DFT results

Hf4Rh3Pt9 (space group #221); r2SCAN meta-GGA; E_f -1.08 eV per atom
CdIn2O4 (space group Pnma); DFT-LDA; calculated electronic band gap 0.65 eV
CaCeAlSiO6 (space group #146); r²SCAN+U (remark: the magnetic order is undecided); site magnetic moment (max.) 0.95 μ_B; magnetisation μ_0M 0.12 T; energetic preference for ferromagnetism over the lowest-lying alternative ordering 0.0 meV per magnetic atom
RbGdSi(CN2)4 (space group I-4); r²SCAN+rVV10; volume per atom 15.1 Å³ per atom
BaScZr2N4 (space group #166); r2SCAN meta-GGA; E_f -1.75 eV per atom
CoAsP (space group #61); r2SCAN meta-GGA; E_f -0.39 eV per atom
CuSbSe (space group #31); r2SCAN meta-GGA; B_0 73 GPa
CrFe2Pt4 (space group #123); r2SCAN meta-GGA; ρ 15.72 g/cm3; energy relative to the most stable decomposition products 9 meV/atom; cohesive energy E_c 5.44 eV per atom; DOS at the Fermi level 0.68 per eV per atom
KTlLa2Se4 (space group P2/m); an optimally tuned hybrid (PBE-based, with a spin-orbit correction); excess of the minimum direct energy gap over E_g as predicted by the optimally tuned hybrid 0.35 eV
CaY2HfSe6 (space group #12); r²SCAN+rVV10; E_f -2.01 eV per atom
boron nitride (space group #186); HSE06 hybrid DFT; E_f -1.29 eV per atom; vs measured: BN (P63/mmc): formation enthalpy = -250 kJ/mol (298 K, NIST-JANAF thermochemical tables)
SrBi2O4 (space group #15); r²SCAN+U; calculated smallest valence-to-conduction band separation at the same k-point 3.25 eV
BaBe2N2 (001) (space group #140); r2SCAN meta-GGA (remark: may be polar); surface energy 1.69 J/m^2
La5Al4Br4 (space group #140); r²SCAN+rVV10; E_f -1.28 eV per atom
ZrS2 (space group C2/m); r²SCAN+rVV10; volume per atom 24.3 Å³ per atom
rock-salt CoO (space group Fm-3m); HSE06 hybrid DFT; E_f -1.46 eV per atom; vs measured: formation enthalpy = -238.9 kJ/mol (cubic, 298 K)